DFT results

Compound & Symmetry & System & measured & Functional & Remark & Result \\
\hline
rhombohedral V$_{2}$CoNiSi$_{2}$ & R3m, No. 160 & neutral vacancy on the Ni sublattice, 24-atom cell & - & LAK & doubtful & density of states within about 0.4 eV of the Fermi level 0.406 states/eV per atom \\
4H-SnS2 & P63mc & sheet, 1 layer & bulk SnS2 (4-layer polytype, P63mc): band gap = 2.22 eV (optical absorption) & DFT-LDA & - & calculated band gap 1.4 eV \\
Pb5S4Se & R-3m & - & - & DFT (PBEsol) & - & lattice constant a 4.198 Å; lattice constant c 51.40 Å; density 7.895 g/cm³; mean distance to the nearest neighbour 2.960 Å; shortest distance between two atoms 2.951 Å \\
Ru2Al3 & I4/mmm & - & - & r2SCAN meta-GGA & - & lattice constant a 3.075 Å; lattice constant c 14.29 Å \\
rhombohedral AlInN$_{2}$ & R$\bar{3}$m, No. 166 & neutral In-on-Al antisite, 28-atom cell & Al0.5In0.5N (alloy, wurtzite, P63mc): optical gap = 2.56 eV (film, sputtered on sapphire, degenerate n-type 10^20-10^21 cm-3, Burstein-Moss shifted) & HSE06@PBE & - & calculated widest gap near the Fermi level 2.993 eV; calculated gap between filled and empty levels 2.993 eV \\
orthorhombic TiMnGa$_{2}$ & Pmmm, No. 47 & (110) face, 6.6 Å film & - & DFT-LDA & doubtful: it includes the strain energy of another functional's geometry & surface energy 1.7 J/m² \\
trigonal SiSn & P3m1, No. 156 & Al substituting for Si (site 2 of 3), 8.33% Al & - & r2SCAN meta-GGA & - & lattice constant a 4.258 Å; lattice constant c 10.46 Å; mean distance from the doped site to its 4 nearest neighbours 2.638 Å; change in volume per atom 0.773 % \\
tetragonal ZnAlInSe$_{4}$ & I$\bar{4}$, No. 82 & neutral vacancy on the Al sublattice, 35-atom cell & - & r²SCAN+rVV10 & - & net spin moment of the cell 3 μB; largest spin moment on one atom 0.342 μB \\